DFT results

Task: estimate the r2SCAN meta-GGA result for SrLa2O4 (space group Fd-3m).
Answer: V/N 19.6 Å3/atom

Q: What does r2SCAN meta-GGA give for LaNiRhGa2 (space group P4/nmm)?
A: The crystallographic density D_x is 8.14 g/cm³, the energy above the lowest-energy combination of other phases is -8 meV atom⁻¹, the cohesion energy is 4.69 eV atom⁻¹ and the density of states at the Fermi energy is 0.47 per eV per atom.

Q: What does r2SCAN+U give for cubic Na3Dy4Cu24AuO32 (space group Im-3)?
A: The E_f is -1.30 eV atom⁻¹.

Task: estimate the r2SCAN meta-GGA result for EuF2 (space group Fm-3m).
Answer: V/N 16.3 Å3/atom
In experiments on it, the volume is 16.23 Å³/atom (diffraction).

Q: What does r2SCAN+U give for monoclinic CoV3O9 (cobalt vanadium oxide) (space group C2/c)?
A: The shear modulus of elasticity is 28 GPa and the modulus of elasticity is 67 GPa.

Task: estimate the r2SCAN meta-GGA result for rhombohedral Ag8MgAl7O16 (silver magnesium aluminum oxide) (space group R-3m) (remark: the magnetic order is undecided).
Answer: magnetic moment per atom 0.03 Bohr magnetons per atom

Q: What does r2SCAN meta-GGA give for the (10-12) surface of Sc2Zr3Si3 (space group P63/mcm)?
A: The electron work function is 3.68 eV.

Task: estimate the r2SCAN+rVV10 result for orthorhombic NaTiW5Si12N24 (space group Pmm2).
Answer: E_f -1.18 eV atom⁻¹

Task: estimate the r2SCAN meta-GGA result for LuNiB4 (space group I4/mmm).
Answer: V/N 9.7 Å3/atom

Task: estimate the RPBE result for the (112) surface of CaCoPt4AuSn (space group P4/mmm) (remark: on (112), O next to Ca, H to Pt).
Answer: RPBE energy barrier for dissociative chemisorption of H2O(g) 0.13 eV, RPBE energy barrier for H2O dissociation from the molecularly adsorbed state 0.69 eV and E_TS for H2O dissociation in RPBE 0.13 eV

Task: estimate the r2SCAN+rVV10 result for the (11-2) facet of monoclinic CaYGaGeO6 (space group P2_1).
Answer: surface formation energy 1.68 J/m²

Q: What does r2SCAN meta-GGA give for Sm5Pt2In (space group I4/mcm)?
A: The V/N is 27.3 Å3/atom.

Q: What does r2SCAN meta-GGA give for the (010) surface of Mg3(SO4)2(SeO4) (space group Cmcm)?
A: The surface formation energy is 0.70 J/m².

Task: estimate the r2SCAN meta-GGA result for tetragonal Mg4Ti15ReN20 (magnesium titanium rhenium nitride) (space group P4/m).
Answer: energy above the lowest-energy combination of other phases 31 meV atom⁻¹ and density of states at the Fermi energy 0.25 per eV per atom

Q: What does r2SCAN meta-GGA give for triclinic Tm2Be2O5 (thulium beryllium oxide) (space group P-1)?
A: The STH binding energy is 1.11 eV and the STH level depth is 2.60 eV.

Task: estimate the HSE06 with spin-orbit coupling result for AgZnAlTe3 (space group Cm).
Answer: calculated electronic band gap 1.47 eV

Task: estimate the r2SCAN meta-GGA result for orthorhombic Mg3Zn5Pt4O16 (magnesium zinc platinum oxide) (space group Cmm2).
Answer: E_f -1.52 eV atom⁻¹

Task: estimate the r2SCAN+rVV10 result for orthorhombic BiSbO2F2 (space group Pnma).
Answer: E_f -1.96 eV atom⁻¹

Task: estimate the a fit to the RPA's screening (on r2SCAN's bands) result for monoclinic B5C6N5 (space group Cc).
Answer: inverse screening length 1.28 Å⁻¹

Q: What does r2SCAN meta-GGA give for CsCo3O6 (space group Cmcm)?
A: The maximum local moment m_max is 0.89 μB, the magnetization is 0.00 T and the lowest energy among non-FM spin configurations, referenced to FM is -31 meV per magnetic atom.

Q: What does HSE06 hybrid DFT give for trigonal Cu2HgTeI2 (space group P3_1)?
A: The calculated electronic band gap is 1.83 eV.

Q: What does r2SCAN meta-GGA give for a neutral Ta vacancy defect in tetragonal LiMgTaO4 (lithium magnesium tantalum oxide) (space group P4_122)?
A: The net magnetic moment of the vacancy supercell relative to the pristine supercell is 1 μB.

Task: estimate the r2SCAN meta-GGA result for the (100) facet of monoclinic Be2Sc2Al4O11 (beryllium scandium aluminum oxide) (space group C2/c).
Answer: surface formation energy 1.46 J/m²

Task: estimate the r2SCAN+rVV10 result for chalcopyrite copper gallium telluride.
Answer: V/N 26.9 Å3/atom